Computed values

DFT-r2SCAN gives Al₃AsSb₂ [P3m1] (at 2 GPa) a volume of 26.4 Å³ per atom.
DFT-HSE06 gives LaBrClI [Pm] a volume of 32.4 Å³ per atom.
r²SCAN+rVV10 predicts that Zr2PdNiZn2In2 [P-4m2] has a volume of 16.9 Å³ per atom.
PET-OMat-S (machine-learned potential) gives V₆Mo₃MnCr₂ [Cmmm] (+1.2% uniaxial strain along [010]) a volume of 13.4 Å³ per atom.
vdW-DF-cx gives YLuGa2Te6 [Cm] a volume of 33.3 Å³ per atom.
BEEF-vdW gives LaScPd₂ [P4/mmm] a volume of 21.7 Å³ per atom.
DFT-HSE06 gives Hf2Ti2As [P-3m1] a volume of 19.8 Å³ per atom.
DFT-PBEsol gives Ba4SbBiO [I4mm] a volume of 35.8 Å³ per atom.
mBEEF predicts that TaZrB₄ [P6/mmm] has a volume of 9.5 Å³ per atom.
DFT (LDA) gives TlSnF₃ [R3̄] a volume of 18.6 Å³ per atom.
r²SCAN+D4+SOC gives BaSrAu₂P₂ [P3̄m1] a volume of 24.0 Å³ per atom.
DFT-PBEsol predicts that ZrTaZn4 [F-43m] has a volume of 15.2 Å³ per atom.
TM predicts that ZrAgIn₂ [P4/mmm] has a volume of 20.3 Å³ per atom.
DFT-PBEsol gives MgHf₃C [Pm3̄m] a volume of 18.1 Å³ per atom.
MS0 gives NaMgLa2 [Pmm2] a volume of 32.2 Å³ per atom.
DFT-PBEsol gives ordered Pd₃Te₁.₅Se₀.₅ [R3] a volume of 20.2 Å³ per atom.
DFT-r2SCAN predicts that HfTi₂SiO₈ [Imm2] has a volume of 10.2 Å³ per atom.
DFT-r2SCAN gives ordered Zn₀.₄Mg₀.₆Te [I4̄m2] a volume of 31.7 Å³ per atom.
MACE-MPA-0+D3(BJ) (machine-learned potential) predicts that aluminum arsenide has a volume of 22.8 Å³ per atom. Measurements on it find a volume of 22.67 Å³/atom (diffraction).
DFT-HSE06 predicts that Y2ZrN3 [P-3m1] (at 4 GPa) has a volume of 13.2 Å³ per atom.
optB88-vdW predicts that ordered ZnS₀.₅Se₀.₅ [R3m] (+1% biaxial strain in the (0001) plane) has a volume of 22.4 Å³ per atom.
SOGGA gives ordered Be₂Zr₀.₅Ti₀.₅ [Immm] (+1% biaxial strain in the (001) plane) a volume of 12.4 Å³ per atom.
DFT-r2SCAN predicts that PdMn₃B₂ [Fmm2] has a volume of 10.8 Å³ per atom.
DFT-HSE06 predicts that SnV₃C₂Ge₂ [Pmm2] (remark: doubtful: the cell isn't fully relaxed) has a volume of 17.4 Å³ per atom.